Simulation summary

Q: What does PBEsol give for ordered Zr0.5Ti0.5Si [Pmn2_1, No. 31]?
A: The cell volume per atom is 15.9 Å³/atom.

Q: What does LDA give for HfSe2 [C2/m, No. 12]?
A: The cell volume per atom is 23.4 Å³/atom.

Q: What does PET-OMat-S (machine-learned potential) give for ordered In0.5Ga1.5S3 [R3, No. 146]?
A: The cell volume per atom is 19.8 Å³/atom.

Q: What does PET-MAD-S 1.6 (machine-learned potential) give for In3PAsSb [Cm, No. 8]?
A: The cell volume per atom is 29.4 Å³/atom.

Task: estimate the PBEsol+D3(BJ) result for 4H-SnS2.
Answer: cell volume per atom 21.4 Å³/atom

Q: What does SevenNet-0 (machine-learned potential) give for VCo2Si [Fm-3m]?
A: The cell volume per atom is 11.4 Å³/atom.

Q: What does LDA give for HfTiZr2O8 [P1]?
A: The cell volume per atom is 10.8 Å³/atom.

Q: What does PBE give for ferroelectric LiTaO3 [R3c, No. 161]?
A: The cell volume per atom is 10.8 Å³/atom.
Experiment gives it a volume of 10.56 Å³/atom (diffraction).

Task: estimate the MACE-MPA-0+D3(BJ) (machine-learned potential) result for tetragonal SrHfO3 [I4/mcm, No. 140].
Answer: cell volume per atom 13.7 Å³/atom

Task: estimate the PBE result for Sn3Si [P-4m2].
Answer: cell volume per atom 32.1 Å³/atom

Q: What does SevenNet-l3i5 (machine-learned potential) give for ordered Hf0.5Ti0.5NbC2 [C2/m, No. 12]?
A: The cell volume per atom is 11.4 Å³/atom.

Task: estimate the PET-OMat-S+D3(BJ) (machine-learned potential) result for Bi4SeTe5 [P2/m].
Answer: cell volume per atom 32.8 Å³/atom

Task: estimate the SevenNet-l3i5 (machine-learned potential) result for tetragonal MgF2.
Answer: cell volume per atom 11.3 Å³/atom
In experiments on MgF2 (P42/mnm), the volume is 10.73 Å³/atom (diffraction).

Q: What does PBEsol give for Hf4ZnSn [C2/m, No. 12]?
A: The cell volume per atom is 20.2 Å³/atom.

Q: What does LDA give for Pd2Pt2SiGe3 [Pm]?
A: The cell volume per atom is 15.6 Å³/atom.

Task: estimate the PBE result for ordered MgH2Mo0.5W0.5O5 [P1, No. 1].
Answer: cell volume per atom 12.3 Å³/atom

Task: estimate the PBE result for Si3C5 [P-43m, No. 215].
Answer: cell volume per atom 9.3 Å³/atom

Task: estimate the MACE-MPA-0 (machine-learned potential) result for ordered GeTe0.5S0.5 [Pm, No. 6].
Answer: cell volume per atom 25.2 Å³/atom

Task: estimate the PBEsol+D3(BJ) result for ordered GaTe0.25Se0.25S0.5 [P3m1, No. 156].
Answer: cell volume per atom 23.1 Å³/atom

Q: What does SevenNet-0+D3(BJ) (machine-learned potential) give for BiTeCl [P63mc]?
A: The cell volume per atom is 32.5 Å³/atom.

Task: estimate the rVV10 result for SnWS2Se2 [P-6m2, No. 187].
Answer: cell volume per atom 22.2 Å³/atom

Task: estimate the PET-MAD-S 1.6 (machine-learned potential) result for ordered Sn0.5Ge0.5Se0.5Te0.5 [R3m, No. 160] (remark: doubtful: it relaxed to a cell whose proportions differ from the given one's by over 8%).
Answer: cell volume per atom 28.4 Å³/atom

Q: What does LDA give for NaCl-type HgTe?
A: The cell volume per atom is 26.4 Å³/atom.
When HgTe (F-43m) is measured, the volume is 34.01 Å³/atom (diffraction).

Task: estimate the MACE-MPA-0+D3(BJ) (machine-learned potential) result for ordered W0.5Mo0.5Se2 [Pmma, No. 51].
Answer: cell volume per atom 20.6 Å³/atom